First-principles data

DFT-r2SCAN gives cubic HfO2 (No. 225) a volume of 10.8 Å3/atom. Experimentally, HfO2 (Fm-3m) has a volume of 11.15 Å³/atom (diffraction). PBE+D3(BJ) gives AlBN2 (P-6m2) a volume of 12.2 Å3/atom. SevenNet-l3i5 (machine-learned potential) gives ZrMnAuIn (No. 99) (+3% (110) biaxial strain) (remark: doubtful: it relaxed to a cell whose proportions differ from the given one's by over 8%) a volume of 18.9 Å3/atom. SevenNet-l3i5 (machine-learned potential) predicts that Co2ZrSi2 (I4/mmm) (-3% biaxial strain in the (110) plane) has a volume of 13.2 Å3/atom.